{"formula": "SnBa2GeO6", "sg": "No. 225", "xc": "DFT (r2SCAN)", "volume [Å³ per atom]": 13.0}
{"formula": "Sb2AsS2", "sg": "No. 12", "measured": "volume = 24.04 Å³/atom (diffraction)", "xc": "optB86b-vdW", "volume [Å³ per atom]": 24.3}
{"formula": "CaYN2H", "sg": "R3m", "xc": "r2SCAN+rVV10", "volume [Å³ per atom]": 12.4}
{"formula": "LaSb5O12", "sg": "R-3m", "measured": "volume = 13.96 Å³/atom (293 K, diffraction)", "xc": "DFT (r2SCAN)", "volume [Å³ per atom]": 14.2}
{"formula": "PbAg2Li4Si", "sg": "No. 166", "xc": "r2SCAN+rVV10", "volume [Å³ per atom]": 16.4}
{"formula": "ThTaN3", "sg": "R-3c", "xc": "r2SCAN+rVV10", "volume [Å³ per atom]": 13.0}
{"formula": "Pt2LaSrSi2", "sg": "No. 44", "xc": "DFT (r2SCAN)", "volume [Å³ per atom]": 22.4}
{"formula": "CrLi4O5", "sg": "No. 15", "xc": "DFT (r2SCAN)", "volume [Å³ per atom]": 9.4}
{"formula": "GaRh3Y2", "sg": "No. 166", "xc": "r2SCAN+rVV10", "volume [Å³ per atom]": 17.5}
{"formula": "LuNaSeS", "sg": "No. 160", "xc": "DFT (r2SCAN)", "volume [Å³ per atom]": 23.0}
{"formula": "Zr2KTe6", "sg": "No. 71", "xc": "r2SCAN+rVV10", "volume [Å³ per atom]": 31.2}
{"formula": "Th2AuSb3", "sg": "P-4m2", "xc": "DFT (r2SCAN)", "volume [Å³ per atom]": 28.5}
{"formula": "SiSbH", "sg": "No. 36", "xc": "r2SCAN+rVV10", "volume [Å³ per atom]": 21.0}
{"formula": "Cd3CaO4", "sg": "No. 221", "xc": "r2SCAN+rVV10", "volume [Å³ per atom]": 13.0}
{"formula": "ZnIn2Te4", "sg": "I-4", "xc": "DFT-PBEsol", "volume [Å³ per atom]": 32.7}
{"formula": "BiPtBa", "sg": "No. 198", "xc": "DFT-PBEsol", "volume [Å³ per atom]": 31.4}